{"compound": "AgTeS2", "space_group": "Pmn21", "system": "at a pressure of 2 GPa", "method": "r2SCAN", "volume [Å³ per atom]": 23}
{"compound": "HfPtGe", "space_group": "P-62m", "method": "PET-MAD-S 1.6 (machine-learned potential)", "volume [Å³ per atom]": 17}
{"compound": "In6GaP7", "space_group": "R3", "method": "PBEsol", "volume [Å³ per atom]": 25}
{"compound": "2H-niobium diselenide", "method": "GFN1-xTB (tight binding)", "remark": "doubtful: a label or description may not fit the structure that was computed", "volume [Å³ per atom]": 18, "experimental value": "volume 21.44 Å³/atom (diffraction)"}
{"compound": "Rb2VBr5", "space_group": "I4mm", "system": "-0.8% uniaxial strain along [001]", "method": "PBEsol", "volume [Å³ per atom]": 35}
{"compound": "WMoAuAl5", "space_group": "Pmm2", "method": "r2SCAN+D3(BJ)+SOC", "volume [Å³ per atom]": 15}
{"compound": "Cu5In2", "space_group": "Cccm", "method": "PET-OMat-S (machine-learned potential)", "volume [Å³ per atom]": 15}
{"compound": "Mg2SiGeP2As2", "space_group": "P1", "system": "P1 atomic arrangement with 50% mixed pairs", "method": "PBEsol", "volume [Å³ per atom]": 23}
{"compound": "fcc argon", "space_group": "Fm-3m", "method": "vdW-DF3-opt2", "volume [Å³ per atom]": 36}
{"compound": "NpNi2", "space_group": "R-3m", "method": "PET-OMat-S (machine-learned potential)", "remark": "doubtful", "volume [Å³ per atom]": 14, "experimental value": "NpNi2 (Fd-3m): volume 14.90 Å³/atom (diffraction)"}
{"compound": "Li2HgGeS2Se2", "space_group": "Fmm2", "method": "r2SCAN", "volume [Å³ per atom]": 23}
{"compound": "RhPd3", "space_group": "Cmmm", "method": "MS0", "volume [Å³ per atom]": 14}
{"compound": "InBPAs", "space_group": "R3m", "method": "BEEF-vdW", "volume [Å³ per atom]": 19}
{"compound": "Ag2MoO4", "space_group": "Fd-3m", "method": "PBEsol", "volume [Å³ per atom]": 14, "experimental value": "volume 14.45 Å³/atom (298 K, diffraction)"}
{"compound": "NiPt", "space_group": "P2/m", "system": "+2% [001] uniaxial strain", "method": "MEAM (force field)", "volume [Å³ per atom]": 13}
{"compound": "Mo3Pt3Co2", "space_group": "Pmm2", "method": "MACE-MPA-0 (machine-learned potential)", "volume [Å³ per atom]": 14}